Simulation summary

tetragonal Hg2SiSe4 (I-42m, #121) by Boltzmann equation in r2SCAN → ratio of coherence conductivity κc to total lattice thermal conductivity κL at 300 K (BTE with the r2SCAN functional) 13.14 %, lattice thermal conductivity anisotropy ratio κ_max/κ_min at 300 K (BTE, r2SCAN) 1.08, lowest principal lattice thermal conductivity at 300 K from the phonon Boltzmann equation with r2SCAN force constants 0.63 W m⁻¹ K⁻¹, ⟨Γ/ω⟩ (phonon BTE, r2SCAN, 300 K) 5.72 %, r2SCAN direction-averaged lattice thermal conductivity κL at 300 K 0.65 W m⁻¹ K⁻¹
monoclinic Hg3ZrTe2Cl6 (P21/c, #14) by HSE → theoretical minimum vertical gap between the valence and conduction bands 3.81 eV
orthorhombic Y3WO7 (Cmcm, #63) by r2SCAN+U (remark: the magnetic order is undecided) → magnetic moment per atom 0.09 μB per atom
hafnon (HfSiO4), temperature: 300, grain: 20 by GGA-PBEsol → lattice thermal conductivity κl parallel to c at T = 300 K from Boltzmann transport calculations with the PBEsol functional 20.94 W m⁻¹ K⁻¹; vs measured: thermal conductivity = 13.3 W/(m K) (polycrystal, 97.6% dense, 303 K, laser flash and hot disk)
triclinic CuPO3F (P-1, #2) by r2SCAN+U+rVV10 → theoretical energy gap 2.26 eV
monoclinic RbCO2N3 (Pm, #6) by HSE → theoretical energy gap 4.72 eV
monoclinic Ca2V3O8 (C2/m, #12) by r2SCAN+U+rVV10 with the gap of HSE06, with independent particles → film extinction coefficient at 248 nm 0.48, 248 nm refractive index (RI) of the film 2.69
monoclinic Ho2O3 (C2/m, #12) by HSE → largest principal value of the lattice thermal conductivity tensor at 300 K (HSE06, phonon BTE) 4.87 W m⁻¹ K⁻¹
CsCl-type LaCd (Pm-3m, #221) by r2SCAN, from the optical spectrum → ħω_p (Drude) 4.22 eV
orthorhombic SrLa3Te4 (Cmmm, #65) by r2SCAN+rVV10, for the best-conducting or the mean polarisation (remark: above a zero of ε1 at 1.60 eV that is too damped to count) → Epl of the lowest plasmon mode (best-conducting or average polarization) 10.29 eV
trigonal Ta2N (P-31m, #162) by the Boltzmann equation for a metal (r2SCAN, scaled by Ziman's formula, with PBEsol's spin-orbit correction) → phonon contribution to the resistivity at 77 K from Ziman's formula with the r2SCAN functional and any spin-orbit coupling (SOC) correction 5.38 μΩ cm
AcPtAl (P213) by r²SCAN → shear modulus G 26 GPa, modulus of elasticity in tension 70 GPa
tetragonal KCuO (I4/mmm, #139) by r2SCAN+U → mass per unit volume 3.36 g/cm³, energy above the convex hull of competing phases -60 meV atom⁻¹; vs measured: KCuO (KAgO type, I-4m2): density = 3.32 g/cm³ (X-ray density)
monoclinic Ag2CuMnO4 (C2/m, #12) by r2SCAN+U (remark: the magnetic order is undecided) → magnetic moment per atom 0.00 μB per atom
monoclinic K2Sb4S7 (C2/c, #15) by AMSET without the carriers' screening of phonons (r2SCAN's bands fitted to HSE06's, with spin-orbit coupling) → μe (AMSET, 600 K) 6 cm² V⁻¹ s⁻¹, maximum n-type power factor at 600 K (AMSET) 5.1 μW/(cm K²), AMSET-predicted Seebeck coefficient α at 600 K for 10¹⁹ cm⁻³ electron doping -425 μV K⁻¹, peak n-type ZT at 600 K with an assumed lattice thermal conductivity 0.27, AMSET electron mobility along the second-best axis at 600 K 5 cm² V⁻¹ s⁻¹, Fröhlich scattering rate for electrons in the pristine material at 600 K 368.3 per ps
LiAlSe2 (I-42d) by Slack's formula on r2SCAN+rVV10's elastic constants → κ_lat at 300 K from Slack's equation 2.3 W m⁻¹ K⁻¹
orthorhombic CaMnSiO4 (Pnma, #62) by r2SCAN+U → volume 12.8 A^3/atom
rhombohedral Sr8PdN4 (R-3m, #166) by r2SCAN+rVV10 → bulk modulus 34 GPa
tetragonal ordered MgSe0.2S0.8 (I4/mmm, #139) by G0W0 from r2SCAN, with spin-orbit coupling where it matters, at 300 K → conduction-band density of states mass from G₀W₀ 0.67 m_e
tetragonal NbGa3 (I4/mmm, #139) by r²SCAN → mass per unit volume 8.00 g/cm³, energy above the convex hull of competing phases -20 meV atom⁻¹, atomization energy per atom 4.07 eV atom⁻¹, N(EF) 0.15 per eV per atom
ZnMnFe4O8 (F-43m) by r2SCAN+U → frequency of the softest optical mode at the Brillouin-zone center 127 1/cm
monoclinic Zn2Si2As3P (C2, #5) by r2SCAN+rVV10 → mass per unit volume 4.46 g/cm³, energy above the convex hull of competing phases 3 meV atom⁻¹, atomization energy per atom 3.51 eV atom⁻¹
ilmenite-type MnGeO3 by r2SCAN+U → frequency of the softest optical mode at the Brillouin-zone center 160 1/cm
monoclinic Mg2Cd2TeS3 (C2, #5) by HSEsol → volume 25.6 A^3/atom